{"formula": "ScNbPt2Sn2", "sg": "Pmn21", "case": "neutral Sn-on-Pt antisite (next to 1 Nb, 3 Sc and 4 Sn), 24-atom cell", "xc": "hybrid DFT (HSE06)", "remark": "doubtful", "computed largest energy gap near the Fermi level [eV]": 0.215}
{"formula": "YPd6Al", "sg": "P4/mmm", "xc": "N12", "density of states within about 0.4 eV of the Fermi energy [states/eV per atom]": 0.655}
{"formula": "monoclinic Bi₂La₄AsN₂", "sg": "#12", "case": "substitutional Sb on the Bi site, 1 out of 6", "xc": "optPBE-vdW", "remark": "doubtful: it includes the strain energy of another functional's geometry", "substitutional energy [eV]": -0.18}
{"formula": "tetragonal Sn₆Ni₄Y(001) slab", "sg": "#121", "case": "4.6 Å slab", "xc": "r²SCAN+rVV10", "electron work function [eV]": 4.46}
{"formula": "trigonal GeSi₅C₅Sn", "sg": "#143", "case": "substitutional N on the C site (site 2 of 3), 1 out of 30", "xc": "hybrid DFT (HSE06)", "computed largest energy gap near the Fermi level [eV]": 2.365, "computed ε(lowest unoccupied) − ε(highest occupied) [eV]": 0.000}
{"formula": "tetragonal RhNb", "sg": "#123", "case": "substitutional Cr on the Nb site, 1 out of 16", "xc": "DFT (r2SCAN)", "a-axis lattice constant [Å]": 2.843, "cell length c [Å]": 3.830, "average distance from the dopant site to its 12 nearest neighbors [Å]": 2.708, "relative change in volume per atom [%]": -0.971}
{"formula": "YCuPb", "sg": "P63mc", "case": "(10-10) surface, 15.8 Å film", "xc": "HSE03", "computed band-gap energy [eV]": 0.00}
{"formula": "ZnGeN2", "sg": "R3m", "case": "neutral Ge vacancy, 28-atom cell", "expt.": "undoped ZnGeN2 (beta-NaFeO2-type orthorhombic, Pna21): band gap 3.4 eV (powder, UV-vis diffuse reflectance)", "xc": "DFT (r2SCAN)", "computed largest energy gap near the Fermi level [eV]": 0.761, "computed ε(lowest unoccupied) − ε(highest occupied) [eV]": 0.000}
{"formula": "monoclinic Ni₄Pd₃Co₂(001) slab", "sg": "#12", "case": "16.5 Å slab", "xc": "DFT (PBEsol)", "net spin moment [μB per atom]": 0.85}
{"formula": "rhombohedral GeTe", "sg": "#166", "case": "sheet, thickness of 3 layers", "xc": "r²SCAN+SOC", "E_vac − E_VBM [eV]": 4.04}
{"formula": "La2Rh4AuAs3", "sg": "P-4m2", "xc": "DFT (r2SCAN)", "remark": "doubtful: the average over energy may be far from the value at the Fermi level itself, and can even change the other way", "density of states within about 0.4 eV of the Fermi energy [states/eV per atom]": 0.554}
{"formula": "monoclinic As₂Se₃", "sg": "#12", "expt.": "As2Se3 (amorphous): optical gap 1.76 eV (Tauc plot)", "xc": "hybrid DFT (HSE06)", "computed largest energy gap near the Fermi level [eV]": 1.080, "computed ε(lowest unoccupied) − ε(highest occupied) [eV]": 1.080}
{"formula": "rhombohedral Al₃NiPt₂", "sg": "#160", "case": "substitutional Ga on the Al site (site 1 of 3), 1 out of 12", "xc": "hybrid DFT (HSE06)", "density of states within about 0.4 eV of the Fermi energy [states/eV per atom]": 0.355}
{"formula": "tetragonal SnAg₃La₄(100) slab", "sg": "#139", "case": "5.4 Å slab", "xc": "hybrid DFT (HSE06)", "remark": "doubtful: it includes the strain energy of another functional's geometry", "E_surf [J m⁻²]": 0.78}
{"formula": "monoclinic In₈Te₂Se₃S₃", "sg": "#6", "case": "neutral In on the Te site (site 2 of 2), 32-atom host supercell, chemical potentials taken from the elemental phases", "xc": "r²SCAN+D4", "remark": "doubtful: it includes the strain energy of another functional's geometry", "energy of formation [eV]": 2.36}
{"formula": "trigonal ordered Sn₀.₇₅Si₀.₂₅O₂", "sg": "#156", "xc": "MS2", "remark": "doubtful: the cell and its end members may not have kept one structure", "energy relative to the composition-weighted average of SiO₂ and SnO₂ in their P63/mmc forms [meV/atom]": 49.76}
{"formula": "hexagonal Zn₃Ta", "sg": "#187", "xc": "SevenNet-l3i5 (machine-learned potential)", "volume per atom [Å³/atom]": 15.9}
{"formula": "tetragonal Zr₅Se₄(110) slab", "sg": "#87", "case": "7.3 Å slab", "xc": "DFT (r2SCAN)", "avg. NN distance r_NN [Å]": 2.750, "extent of the slab's atomic coordinates along the surface normal [Å]": 4.832, "minimum nearest-neighbour distance [Å]": 2.732}
{"formula": "InSbS", "sg": "C2/m", "case": "sheet, 4 layers", "xc": "r²SCAN+D4", "electron effective mass [m_0]": 0.20}
{"formula": "Y4HfN5", "sg": "I4/m", "xc": "hybrid DFT (HSE06)", "density of states within about 0.4 eV of the Fermi energy [states/eV per atom]": 0.121}
{"formula": "tetragonal SnZnCa₂", "sg": "#123", "case": "neutral vacancy on the Ca sublattice, cell size N_atoms = 32", "xc": "DFT (r2SCAN)", "average nearest-neighbor outward relaxation at the defect site [Å]": -0.713, "largest displacement magnitude among host-lattice atoms [Å]": 1.134}
{"formula": "Cs2NaWF6", "sg": "Fm-3m", "xc": "r²SCAN+D3(BJ)", "remark": "doubtful: the average over energy may be far from the value at the Fermi level itself, and can even change the other way", "density of states within about 0.4 eV of the Fermi energy [states/eV per atom]": 0.837}
{"formula": "tetragonal Ga₂Mg", "sg": "#139", "case": "substitutional In on the Mg site, 1 out of 9", "xc": "DFT-LDA", "remark": "doubtful: it includes the strain energy of another functional's geometry", "substitutional energy [eV]": 0.42}
{"formula": "Ta5Ti2C7", "sg": "R-3m", "case": "Zr substituting for Ti, 25% Zr", "xc": "DFT (r2SCAN)", "density of states within about 0.4 eV of the Fermi energy [states/eV per atom]": 0.281}
{"formula": "orthorhombic In₃Y₂", "sg": "#43", "case": "substitutional Cd on the In site (11-fold site), 1 out of 18", "xc": "N12", "density of states within about 0.4 eV of the Fermi energy [states/eV per atom]": 0.722}
{"formula": "tetragonal ordered Sr₀.₅Ca₁.₅Zn(110) slab", "sg": "#99", "case": "7.9 Å slab", "xc": "HISS", "electron work function [eV]": 2.87}
{"formula": "hexagonal Zn₃Ni₂Sr", "sg": "#191", "case": "substitutional Co on the Ni site, 1 out of 12", "xc": "PBEsol+DMFT", "largest paramagnetic-state d-shell local moment at long times [μB]": 0.372, "instantaneous d-shell moment (maximum over sites) [μB]": 1.351}
{"formula": "antiperovskite SnBa₃O", "case": "substitutional Te on the Sn site, 1 out of 7", "xc": "DFT (r2SCAN)", "a-axis lattice constant [Å]": 5.456, "average distance from the dopant site to its 12 nearest neighbors [Å]": 3.915, "relative change in volume per atom [%]": -0.717}
{"formula": "H3OBr", "case": "neutral O vacancy in a sheet, 35-atom cell", "xc": "DFT-LDA", "remark": "doubtful", "E_vac − E_VBM [eV]": 7.61}
{"formula": "orthorhombic HgAg₂SI₂(100) slab", "sg": "#36", "case": "6.8 Å slab", "xc": "hybrid DFT (HSE06)", "avg. NN distance r_NN [Å]": 2.564, "extent of the slab's atomic coordinates along the surface normal [Å]": 4.683, "minimum nearest-neighbour distance [Å]": 2.431}
{"formula": "Y2OS2", "sg": "P21/c", "case": "(001) surface, 13.4 Å film", "xc": "GAM", "computed minimum direct energy gap [eV]": 2.743}
{"formula": "NiAs-type NbS", "sg": "P63/mmc", "case": "(10-10) surface, 16.9 Å film", "xc": "DFT-LDA", "density of states within about 0.2 eV of the Fermi energy [states/eV per atom]": 0.680}